Computed values

compound & space group & case & theory & remark & result & lab value \\
\hline
Ge₃Si₅ & Amm2 & -0.8% uniaxial strain along [010] & DFT (PBEsol) & - & theoretical band gap 0.3 eV & - \\
Sc2FeBiO6 & R3 & - & DFT (PBE) & doubtful: it includes the strain energy of another functional's geometry & energy of formation -2.4 eV/atom & - \\
Hf₅CuSn₃ & P6₃/mcm & - & DFT (PBEsol) & - & volume 20 Å³/atom & - \\
Ge₂SiC & P4̄m2 & -2% biaxial strain in the (001) plane & DFT (PBE) & - & density of states within about 0.2 eV of the Fermi level 0.079 states/eV per atom; energy relative to the unstrained cell 8.754 meV/atom; mean in-plane stress, positive in tension -4.180 GPa & - \\
alpha-Si₃N₄ & P31c & -2.4% biaxial strain in the (0001) plane, other dimensions held & MACE-MPA-0 (machine-learned potential) & - & energy relative to the unstrained cell 20.78 meV/atom; mean in-plane stress, positive in tension -13.71 GPa & - \\
cubic perovskite CsCdF₃ & - & -2.4% biaxial strain in the (001) plane, other dimensions held & DFT (PBEsol) & - & energy relative to the unstrained cell 11.17 meV/atom; mean in-plane stress, positive in tension -4.372 GPa & - \\
Cd₅ZnO₆ & P3̄m1 & +1.5% biaxial strain in the (0001) plane & DFT (PBEsol) & - & energy relative to the unstrained cell 3.335 meV/atom; mean in-plane stress, positive in tension 3.061 GPa & - \\
BAl₂N₃ & P3m1 & - & DFT (PBE) & - & density 3.233 g/cm³; mean distance to the nearest neighbour 1.730 Å; lattice constant a 2.959 Å; lattice constant c 7.233 Å; mean distance from the B site to its 4 nearest neighbours 1.723 Å & - \\
InSc3N4 & P-6m2 & - & r2SCAN meta-GGA & - & lowest optical phonon at the zone centre (negative if imaginary) 134.7 cm⁻¹ & - \\
HfNbO₄ & P4̄m2 & +3.6% uniaxial strain along [001] & PET-OMAD-S (machine-learned potential) & - & energy relative to the unstrained cell 10.59 meV/atom; uniaxial stress, positive in tension 8.376 GPa & - \\
IrCoSi2 & P21 & - & HSE03 & - & theoretical band gap 0.0 eV & - \\
Ga2TeSe & - & sheet, +3% biaxial strain in its plane & HSE06 hybrid DFT & - & theoretical band gap 1.9 eV & - \\
ScTi₄TaGa₈ & C2/m & -2% uniaxial strain along [001] & DFT (PBE) & - & density of states within about 0.4 eV of the Fermi level 0.672 states/eV per atom; energy relative to the unstrained cell 3.364 meV/atom; uniaxial stress, positive in tension -3.135 GPa & - \\
Ir₂GaPb & P6̄m2 & - & DFT (PBEsol) & - & volume 18 Å³/atom & - \\
HfPtS₂Se₂ & Pm & -3% uniaxial strain along [010], other dimensions held & GW (G0W0@PBE) & - & theoretical smallest direct gap 1.112 eV & - \\
YAl₂Ge₂ & P3̄m1 & - & DFT (PBE) & - & volume 21 Å³/atom & volume = 20.52 Å³/atom (diffraction) \\